First-principles data

Task: estimate the HSE06 result for gamma-triphosphorus pentanitride.
Answer: calculated minimum vertical gap between the valence and conduction bands 4.84 eV, mass density 3.61 g/cc and signed distance to the hull of all other phases (positive above) 95 meV per atom
In the lab, P3N5 (Imm2) shows a density of 3.65 g/cm³ (γ).

Q: What does r2SCAN give for La3Sn [Pm-3m]?
A: The maximum local magnetic moment is 0.18 μB, the μ0M is 0.08 T, the magnitude of the spin polarisation P at the Fermi energy is 8 % and the min(E_non-FM) − EFM is 1 meV per magnetic atom.

Q: What does r2SCAN give for La3YI2O12Cl2 [P1, No. 1]?
A: The magnetization M is 0.0 μB/atom.

Q: What does HSE06 give for Tl2DyCuTe3 [R3m] (remark: 4f levels left out)?
A: The calculated electronic band gap is 0.6 eV.

Q: What does vdW-DF3-opt2 give for 2H-tantalum disulfide [P63/mmc, No. 194]?
A: The mass density is 7.17 g/cc and the total DOS at the Fermi energy is 0.79 per eV per atom.
Measurements on it find a density of 6.86 g/cm³ (hexagonal).

Q: What does r2SCAN give for RbNi3Se4 [P6/mmm, No. 191]?
A: The magnetization M is 0.0 μB/atom.

Task: estimate the r2SCAN+rVV10 result for NaInTe2 [I4/mcm, No. 140].
Answer: mass density 5.29 g/cc and atomisation energy per atom 2.93 eV/atom

Q: What does r2SCAN+rVV10 give for Na3SrAu [Pmmn, No. 59]?
A: The magnetization M is 0.0 μB/atom.

Q: What does r2SCAN give for LiZn2InS4 [I-42m, No. 121]?
A: The CBM effective mass is 0.26 m_0.

Q: What does r2SCAN give for T′-La2PdO4 [I4/mmm]?
A: The magnetization M is 0.0 μB/atom.

Task: estimate the DD-r2SCANH with spin-orbit coupling result for NaAlSeS [Pna21, No. 33].
Answer: DD-r²SCANH Eg(min. direct) − Eg(fundamental) 0.12 eV

Q: What does r2SCAN+rVV10 give for RbAlSi [P63/mmc, No. 194]?
A: The magnetization M is 0.0 μB/atom.

Task: estimate the r2SCAN result for Pb2(BO3)F [Cm, No. 8].
Answer: maximum thickness-mode coupling k_t² for longitudinal bulk acoustic waves 48.1 %, maximum longitudinal piezoelectric constant e33 4.75 C/m² and max. thickness-shear k² 56.8 %

Q: What does G₀W₀@r2SCAN give for Li4TiS3Br2 [Imm2, No. 44]?
A: The smallest direct energy gap from single-shot GW with r²SCAN orbitals and eigenvalues is 2.72 eV and the ΔEg (direct minus fundamental, G0W0 from r²SCAN) is 0.00 eV.

Task: estimate the r2SCAN result for Heusler LuPd2In [Fm-3m].
Answer: E_f -0.9 eV/atom

Task: estimate the r2SCAN+rVV10 result for ScHCl [R-3m, No. 166].
Answer: mass density 2.94 g/cc, signed distance to the hull of all other phases (positive above) -78 meV per atom, atomisation energy per atom 4.22 eV/atom and total DOS at the Fermi energy 0.19 per eV per atom

Q: What does r2SCAN+rVV10 give for K4Hf3Se14 [C2/c, No. 15]?
A: The shear modulus μ is 12.3 GPa and the Young's modulus is 31.2 GPa.

Q: What does r2SCAN, at 300 K with vibrations give for Tm2Ir5B4 [Fmmm, No. 69]?
A: The equilibrium volume at 300 K (r2SCAN + phonons) is 13.64 A^3/atom.

Task: estimate the r2SCAN+rVV10 result for Bi2GeTe4 [P-3m1, No. 164].
Answer: minimum optical phonon frequency at q = 0 27 cm^-1, highest zone-centre vibrational frequency including the LO shift 157 cm^-1 and mean polar phonon frequency 40 cm^-1

Q: What does HSE06 give for YZn3N3 [P63/m, No. 176]?
A: The magnetization M is 0.0 μB/atom.

Task: estimate the vdW-DF-cx result for rock-salt silver chloride.
Answer: average volume per atom 21 A^3/atom
When it is measured, the volume is 21.33 Å³/atom (diffraction).

Task: estimate the r2SCAN result for RbTcO3 [Pm-3m, No. 221].
Answer: mass density 6.31 g/cc, signed distance to the hull of all other phases (positive above) 101 meV per atom, atomisation energy per atom 4.79 eV/atom and total DOS at the Fermi energy 0.51 per eV per atom

Q: What does PBE give for YSb4Te3 [Pm-3m, No. 221]?
A: The average volume per atom is 31 A^3/atom.

Task: estimate the r2SCAN result for Bi2HgSe2Cl4 [P21/c].
Answer: E_f -0.8 eV/atom